Computed values

Within DD-RSH-CAM, AgIn2AlF6 (space group Fm-3m) is found to have a calculated smallest direct gap of 5.054 eV.
Within DFT-LDA, HgGaBr (space group P3m1) is found to have a calculated smallest direct gap of 1.546 eV.
Within hybrid DFT (HSE06), Sn3SeTe2 (space group P3m1, #156) is found to have a calculated smallest direct gap of 0.354 eV.
Within DFT (r2SCAN), Rb2Li2ThO4 (space group C2/m, #12) is found to have a calculated smallest direct gap of 3.384 eV.
Within r2SCAN0, Li3N (space group Pm-3m) is found to have a calculated smallest direct gap of 3.523 eV.
Ba2GaSbO6 (space group Fm-3m, #225) was studied in HISS+SOC, where its calculated smallest direct gap equals 3.564 eV, its shear modulus (Hill average) equals 96.37 GPa, its Young's modulus (Hill average) equals 244.6 GPa, its elastic constant C11 equals 253.6 GPa, its elastic constant C12 equals 138.0 GPa and its elastic constant C44 equals 135.8 GPa.
Within hybrid DFT (HSE06), YRhTe (space group F-43m) (-1.6% biaxial strain in the (111) plane) is found to have a calculated smallest direct gap of 0.894 eV.
strontium hafnium oxide (SrHfO3) (space group C2/m, #12) was studied in r2SCAN+D3(BJ), where its calculated smallest direct gap equals 4.344 eV. Experimentally, SrHfO3 (Pnma) has a band gap of 6.1 eV (film, spectroscopic ellipsometry).
Within DFT (r2SCAN), sodium bismuth disulfide (NaBiS2) (space group R-3m, #166) (on the lattice of CuBiS2) is found to have a calculated smallest direct gap of 2.168 eV. As measured, NaBiS2 (alloy, Fm-3m) has a band gap of 1.4 eV (nanostructure, optical absorption).
Within hybrid DFT (HSE06), MgTiN2 (space group Pnma, #62) is found to have a calculated smallest direct gap of 1.659 eV.
Within DFT-LDA, B3N2P (space group I-4m2, #119) (-2.4% uniaxial strain along [110]) is found to have a calculated smallest direct gap of 1.477 eV.
Li2MgGeTe4 (space group I-4) (-1% biaxial strain in the (001) plane) was studied in r2SCANh, where its calculated smallest direct gap equals 2.171 eV.
Al7P2As3Sb2 (space group R3m, #160) (+3% biaxial strain in the (10-10) plane) was studied in PBE0-1/3, where its calculated smallest direct gap equals 1.993 eV.
Al2WO6 (space group P-31m, #162) (-3.6% biaxial strain in the (0001) plane, other dimensions held) was studied in AM05, where its calculated smallest direct gap equals 3.138 eV.
Within HSE06+D3(BJ), Ga8TeSe7 (space group P3m1) (+1.5% uniaxial strain along [11-20]) is found to have a calculated smallest direct gap of 1.366 eV.
Hf3S3SeTe2 (space group P31m, #157) was studied in HSE06+D3(BJ), where its calculated smallest direct gap equals 1.591 eV.